anti-ReO3 Cu3N: calculated and measured properties

Band gap: calculated: PBE0 1.58 eV; DD-RSH-CAM with spin-orbit coupling, on the r²SCAN structure 1.14 eV; PBE0, on the r²SCAN structure 1.47 eV; PBEsol 0.00 eV; PBE 0.22 eV; LDA 0.00 eV; GW (G0W0@r²SCAN) 0.21 eV; r²SCAN 0.23 eV; TASK, on the r²SCAN structure 0.27 eV; mBJ 0.29 eV; TPSSh 0.68 eV; r²SCAN+D3(BJ) 0.22 eV; SOGGA11 0.00 eV; HSE06 0.93 eV | measured: 1.75 eV; 1.92 eV (optical gap, anti-ReO3, UV-vis absorption)
Formation energy: calculated: LDA 0.203 eV/atom; PBE0 0.185 eV/atom; PBEsol 0.272 eV/atom; r²SCAN 0.238 eV/atom; BEEF-vdW 0.319 eV/atom; rev-vdW-DF2 0.252 eV/atom; r²SCAN+D3 0.283 eV/atom; revPBE 0.343 eV/atom; HSE06 0.195 eV/atom; PBE+D3 0.4 eV/atom; SCAN 0.246 eV/atom; RPA@r²SCAN 0.246 eV/atom; B3LYP 0.133 eV/atom; PBE 0.295 eV/atom | measured: 17.7 kcal/mol, or 0.192 eV/atom (formation enthalpy); 74.4 kJ/mol, or 0.193 eV/atom (formation enthalpy, D0_9, 298.15 K); 17.78 kcal/mol, or 0.1928 eV/atom (formation enthalpy, 298 K)
Volume: calculated: PBEsol 13.39 Å³/atom; r²SCAN 13.58 Å³/atom; MS-B86bl 13.73 Å³/atom; BLYP 14.6 Å³/atom; PET-OMAD-S (machine-learned potential) 13.38 Å³/atom; vdW-DF3-opt2 13.75 Å³/atom; r²SCAN+D3(BJ)-ATM 13.44 Å³/atom; HSE06 13.91 Å³/atom; PBE 14.02 Å³/atom; LDA 13.01 Å³/atom; revTPSS 13.5 Å³/atom; PBE0 13.92 Å³/atom; RPBE 14.5 Å³/atom; PET-OMat-S (machine-learned potential) 13.85 Å³/atom | measured: 13.87 Å³/atom (diffraction)